Calculated properties

Within hybrid DFT (HSE06), Ga substituting for Hg (site 1 of 3) in MgCd3Hg3S7 (space group P1) (1 in 6) is found to have a computed widest band gap in the vicinity of the Fermi level of 1.437 eV and a computed occupied-unoccupied gap of 0.000 eV. Within optB88-vdW, Sn_Bi in LaBi2O4I (space group P4/mmm) (1 out of 8) is found to have a computed widest band gap in the vicinity of the Fermi level of 0.529 eV and a computed occupied-unoccupied gap of 0.000 eV. Zn_i^{×} in ordered ZnS0.125Se0.875 (space group R3m) (supercell of 48 atoms) was studied in HISS, where its computed widest band gap in the vicinity of the Fermi level equals 1.709 eV and its computed occupied-unoccupied gap equals 1.157 eV. the rubidium lithium oxide RbLiO (space group Pnma) was studied in hybrid DFT (HSE06), where its computed widest band gap in the vicinity of the Fermi level equals 3.805 eV and its computed occupied-unoccupied gap equals 3.805 eV. Within HSE06+SOC, S_I in cesium lithium chromium iodide Cs2LiCrI6 (space group P-3m1) (1 out of 18) (remark: doubtful) is found to have a computed widest band gap in the vicinity of the Fermi level of 1.348 eV, a computed occupied-unoccupied gap of 1.348 eV, a total magnetization of the cell of 8.063 μB, a largest on-site spin moment of 3.258 μB and a magnitude of the largest atomic orbital magnetic moment of 0.068 μB. Within r2SCANh, Pb substituting for Sn (site 2 of 3) in Sn3Ge3Se5Te (space group P3m1) (1 in 9) is found to have a computed widest band gap in the vicinity of the Fermi level of 0.551 eV and a computed occupied-unoccupied gap of 0.551 eV. Within rVV10, HfZr2S4Se2 (space group P-3m1) is found to have a computed widest band gap in the vicinity of the Fermi level of 0.553 eV and a computed occupied-unoccupied gap of 0.553 eV. V_Ga^{×} (site 5 of 5) in Ga5Al2As6Sb (space group R3m) (supercell of 42 atoms) was studied in DFT (r2SCAN), where its computed widest band gap in the vicinity of the Fermi level equals 0.210 eV and its computed occupied-unoccupied gap equals 0.000 eV. Within r2SCAN+D3(BJ), ordered Mg0.25Cd0.5Zn0.25Se (space group Pm) is found to have a computed widest band gap in the vicinity of the Fermi level of 1.662 eV and a computed occupied-unoccupied gap of 1.662 eV. In experiments on MnAlGe (P4/nmm), the band gap is 0 eV (metallic, no gap). Within HSE12, MnAlGe (space group Pnma) is found to have a computed widest band gap in the vicinity of the Fermi level of 2.147 eV and a computed occupied-unoccupied gap of 2.147 eV. the barium tin oxide Ba4Sn3O10 (space group I4/mmm) was studied in CAM-B3LYP, where its computed widest band gap in the vicinity of the Fermi level equals 6.223 eV and its computed occupied-unoccupied gap equals 6.223 eV. V_Br^{×} (site 1 of 2) in Cs2AsBr5 (space group I4mm) (supercell of 32 atoms) was studied in HSEsol, where its computed widest band gap in the vicinity of the Fermi level equals 2.194 eV, its computed occupied-unoccupied gap equals 2.194 eV, its total magnetization of the cell equals 1 μB and its largest on-site spin moment equals 0.417 μB. As measured, undoped Ca2Sb2O7 (weberite, Imma) has a band gap of 3.9 eV. P substituting for Sb in Ca2Sb2O7 (space group Fd-3m) (1 in 8) was studied in hybrid DFT (HSE06), where its computed widest band gap in the vicinity of the Fermi level equals 1.418 eV and its computed occupied-unoccupied gap equals 1.418 eV. Within HSE06+D3(BJ), As substituting for S (site 1 of 6) in Hf2S3Se (space group P3m1) (4.17% As) is found to have a computed widest band gap in the vicinity of the Fermi level of 1.164 eV and a computed occupied-unoccupied gap of 0.000 eV. Within DFT-PBEsol, V_Cs^{×} (site 1 of 2) in cesium nickel fluoride CsNiF3 (space group R3m) (supercell of 30 atoms) (remark: doubtful: the moment doesn't fit the electron count, so bands are partly filled on this k-mesh) is found to have a computed widest band gap in the vicinity of the Fermi level of 1.317 eV and a computed occupied-unoccupied gap of 0.000 eV. La3Si2N3O4 (space group I-4m2) was studied in B3LYP, where its computed widest band gap in the vicinity of the Fermi level equals 2.736 eV and its computed occupied-unoccupied gap equals 2.736 eV. Mg substituting for In (site 2 of 2) in In4AlSb5 (space group F222) (1 in 12) was studied in hybrid DFT (HSE06), where its computed widest band gap in the vicinity of the Fermi level equals 0.696 eV and its computed occupied-unoccupied gap equals 0.000 eV. KIO2F2 (space group Pca21) was studied in r2SCAN+D3(BJ)-ATM, where its computed widest band gap in the vicinity of the Fermi level equals 4.747 eV and its computed occupied-unoccupied gap equals 4.747 eV. Within DFT-PBEsol, P_O (next to 1 Ge) in Bi2Ge3O9 (space group P63/m) (1 out of 18) is found to have a computed widest band gap in the vicinity of the Fermi level of 1.636 eV and a computed occupied-unoccupied gap of 0.610 eV. huntite-type TbAl3B4O12 was studied in DFT-PBEsol, where its computed widest band gap in the vicinity of the Fermi level equals 1.869 eV and its computed occupied-unoccupied gap equals 0.303 eV. A neutral S vacancy (4-fold site) in a sheet of Sn2S3 (30-atom cell) was studied in DFT-PBEsol, where its computed widest band gap in the vicinity of the Fermi level equals 0.419 eV and its computed occupied-unoccupied gap equals 0.419 eV. P_O in RaB2SnO6 (space group R-3) (1 out of 18) was studied in DD-r2SCANH, where its computed widest band gap in the vicinity of the Fermi level equals 4.181 eV, its computed occupied-unoccupied gap equals 4.181 eV, its total magnetization of the cell equals 1 μB and its largest on-site spin moment equals 0.324 μB. Within DFT (LDA), ordered W0.5Mo0.5S0.5Te1.5 (space group Cm) is found to have a computed widest band gap in the vicinity of the Fermi level of 0.366 eV and a computed occupied-unoccupied gap of 0.366 eV. Within AK13, Te_Bi (site 2 of 2) in strontium bismuth oxide SrBiO3 (space group C2/c) (1 out of 8) is found to have a computed widest band gap in the vicinity of the Fermi level of 0.884 eV and a computed occupied-unoccupied gap of 0.000 eV.